AlB3P2Bi2 (Cmm2); LAK; density of states within about 0.2 eV of the Fermi level: 0.321 states/eV per atom
tetragonal CoNi3 (I4/mmm); r²SCAN+SOC; density of states within about 0.2 eV of the Fermi level: 1.155 states/eV per atom; largest spin moment on one atom: 1.929 μB; largest orbital moment on one atom, in size: 0.083 μB [measured: CoNi3 (alloy, Fm-3m): ordered moment 1.9 μB (for Co, neutron diffuse scattering)]
cubic CrFe4Pd (F-43m); MS1; density of states within about 0.2 eV of the Fermi level: 0.862 states/eV per atom; spin polarisation near the Fermi level: -44.06 %; largest spin moment on one atom: 2.688 μB
rhombohedral Si5C2Ge3 (R3m), at 2 GPa; optPBE-vdW; density of states within about 0.2 eV of the Fermi level: 0.132 states/eV per atom
hexagonal TlCoCl3 (P63/mmc); PBEsol+SOC; density of states within about 0.2 eV of the Fermi level: 0.865 states/eV per atom; largest spin moment on one atom: 2.397 μB; largest orbital moment on one atom, in size: 0.225 μB
tetragonal Pt5InP (P4/mmm), on the lattice of Pt5AlP; LDA; density of states within about 0.2 eV of the Fermi level: 0.162 states/eV per atom
MgSe2 (R-3m); AM05; density of states within about 0.2 eV of the Fermi level: 0.116 states/eV per atom
tetragonal SrMgSn2Al (I-4m2); r²SCAN; density of states within about 0.2 eV of the Fermi level: 0.314 states/eV per atom; Drude plasma energy (mean over directions): 4.240 eV; Drude plasma energy (in the basal plane): 3.217 eV; Drude plasma energy (along c): 5.764 eV; resistivity times mean free path, ρλ (mean over directions): 22.75 10⁻¹⁶ Ω m²; resistivity times mean free path, ρλ (in the basal plane): 35.11 10⁻¹⁶ Ω m²
tetragonal MgAgCu2 (I-4m2); rSCAN; density of states within about 0.2 eV of the Fermi level: 0.284 states/eV per atom; mean Fermi velocity: 12.03 10⁵ m/s
cubic ScPd4Au (F-43m); WC; density of states within about 0.2 eV of the Fermi level: 0.625 states/eV per atom
trigonal GaAl5 (P-3m1); HSE; density of states within about 0.2 eV of the Fermi level: 0.327 states/eV per atom
orthorhombic Pt2CuLi (Pmmm); r²SCAN; density of states within about 0.2 eV of the Fermi level: 0.646 states/eV per atom; mean Fermi velocity: 4.533 10⁵ m/s; Drude plasma energy (mean over directions): 6.529 eV; resistivity times mean free path, ρλ (mean over directions): 8.229 10⁻¹⁶ Ω m²
monoclinic LiO8 (C2), -0.8% biaxial strain in the (001) plane; GGA-PBEsol; density of states within about 0.2 eV of the Fermi level: 0.271 states/eV per atom; energy relative to the unstrained cell: 0.343 meV/atom; mean in-plane stress, positive in tension: -0.704 GPa
tetragonal AgGa2Zn5 (I4/mmm); GGA-PBEsol (remark: doubtful); density of states within about 0.2 eV of the Fermi level: 0.293 states/eV per atom
orthorhombic BaSrCu3O5 (Amm2), -3% biaxial strain in the (001) plane; r²SCAN; density of states within about 0.2 eV of the Fermi level: 0.229 states/eV per atom; energy relative to the unstrained cell: 10.01 meV/atom; mean in-plane stress, positive in tension: -0.248 GPa
hexagonal Hf2InN (P63/mmc); HSE; density of states within about 0.2 eV of the Fermi level: 0.302 states/eV per atom